Simulation summary

Calculations on niobium(II) oxide [Pm-3m] with N12-SX yield a theoretical band gap of 0.00 eV. In the lab, it shows a band gap of 0 eV (a metal, no gap).
Calculations on MgCd2Zn2O5 [I-4m2] with r²SCAN yield a volume of 13.5 Å³/atom.
With PBEsol, we obtain for intermetallic Sc6IrCo5 [Cmmm] a longest distance from Sc to its first shell of neighbours of 3.155 Å.
Calculations on C2Cl16Si6 [P-1] (at a pressure of 1.5 GPa) with revPBE0 yield a theoretical smallest direct gap of 6.739 eV.
Calculations on BiSF [P6_3mc] with PET-MAD-S 1.6+D3(BJ) (machine-learned potential) yield a shear modulus (Hill average) of 20.90 GPa, a Young's modulus (Hill average) of 55.44 GPa, an energy relative to the Pnma structure of 69.87 meV/atom, a Poisson's ratio (Hill average) of 0.326, a longitudinal speed of sound in a polycrystal of 3.469 km/s and a transverse speed of sound in a polycrystal of 1.762 km/s.
Calculations on Sr2CoN2O8 [C2/m] (at a pressure of 2 GPa) with PBEsol+DMFT yield a theoretical band gap of 3.67 eV.
Calculations on Cd6SSe2Te3 [C2/m] with r²SCAN yield an energy of formation of -0.50 eV/atom.
Calculations on CuAgGa2Se4 (copper silver gallium selenide) [Aem2] with r²SCAN yield a density of states within about 0.4 eV of the Fermi level of 0.050 states/eV per atom and an energy relative to the I-4 order of 39.82 meV/atom.